{"formula": "Co3 Cu1 Ni1", "sg": "R3m", "case": "uniaxial [0001] strain of -1.6%", "xc": "SevenNet-0 (machine-learned potential)", "energy relative to the unstrained cell [meV/atom]": 1.955, "uniaxial stress, positive in tension [GPa]": -3.505}
{"formula": "WMoP2I2", "sg": "Pmc21", "case": "-4.5% biaxial strain in the (010) plane, other dimensions held", "xc": "optB88-vdW", "calculated band gap [eV]": 0.0}
{"formula": "fluorite-type LuH2", "sg": "Fm-3m", "case": "-3% biaxial strain in the (001) plane, other dimensions held", "measured": "unstrained LuH2 (Fm-3m): highest zone-centre phonon = 1200 cm⁻¹ (powder, Raman spectroscopy)", "xc": "DFT (r2SCAN)", "remark": "without LO-TO splitting", "top optical phonon [cm⁻¹]": 1297}
{"formula": "C2 Si1 Sn1", "sg": "P4̄m2", "xc": "DFT-PBEsol", "calculated band gap [eV]": 1.0}